DFT results

According to SOGGA, Ga2LaNi2Sc in P-3m1 has an average volume per atom of 18 Å^3/atom.
At the PBEsol level, NaInSeTe in R3m shows an average volume per atom of 35 Å^3/atom.
At the PBEsol level, Ba3Cu2Mg2P4 in P-3m1 shows an average volume per atom of 23 Å^3/atom.
According to PBEsol, ordered In0.25Al0.75Sb0.25As0.75 in P3m1 has an average volume per atom of 26 Å^3/atom.
At the PET-OMat-S (machine-learned potential) level, Ru2Ta in P63/mmc shows an average volume per atom of 15 Å^3/atom.
According to HSE06, HfTiZnIn in P4mm has an average volume per atom of 19 Å^3/atom.
At the HSE06+D3(BJ) level, TiF in R-3m shows an average volume per atom of 12 Å^3/atom.
Measurements on CrSi2 (P6222) find a volume of 12.02 Å³/atom (diffraction). According to PET-OMAD-S (machine-learned potential), C40 CrSi2 in P6222 has an average volume per atom of 12 Å^3/atom.
When Cd2SnO4 (Pbam) is measured, the volume is 12.51 Å³/atom (diffraction). According to PBEsol+D3, orthorhombic cadmium stannate has an average volume per atom of 13 Å^3/atom.
According to r2SCAN+rVV10, Mg6SSe2Te3 in Pm has an average volume per atom of 29 Å^3/atom.
According to HSE06+D3(BJ), OP2 in Pnma has an average volume per atom of 14 Å^3/atom.
According to r2SCAN, Ag4CaP2 in R-3m has an average volume per atom of 19 Å^3/atom.
According to r2SCAN+D3(BJ)-ATM, Ga2SSe2 in Cm (-3% (100) biaxial strain) has an average volume per atom of 21 Å^3/atom.
According to OFR2, ZrTiSb2 in R-3m has an average volume per atom of 23 Å^3/atom.
According to MS-B86bl, C3MoNbW in Amm2 has an average volume per atom of 11 Å^3/atom.
According to r2SCAN, Nb4Mo in I4/m (+1% biaxial strain in the (001) plane) has an average volume per atom of 18 Å^3/atom.
As measured, unstrained BaSb2O6 (P-31m) has a volume of 15.59 Å³/atom (294 K, diffraction). At the MS1 level, barium antimonate (BaSb2O6) in P4/mmm (-2% (001) biaxial strain) shows an average volume per atom of 14 Å^3/atom.
At the r2SCAN level, ZrAuAl in P63/mmc (+3% uniaxial strain along [11-20]) shows an average volume per atom of 18 Å^3/atom.
At the GFN1-xTB (tight binding) level, Ga4PAs2Sb in R3m shows an average volume per atom of 25 Å^3/atom.
According to PET-OMAD-S (machine-learned potential), GeKSb in P63mc has an average volume per atom of 31 Å^3/atom.
At the vdW-DF-cx level, ordered InAs0.5Sb0.5 in Cm shows an average volume per atom of 32 Å^3/atom.
At the LDA level, InAl2N3 in P3m1 shows an average volume per atom of 12 Å^3/atom.
At the PBEsol level, ordered Sc0.25Ga0.25Al0.5N in Cmmm shows an average volume per atom of 9 Å^3/atom.
At the PET-OMat-S (machine-learned potential) level, Cu2HgPbSe4 in I-42m shows an average volume per atom of 26 Å^3/atom.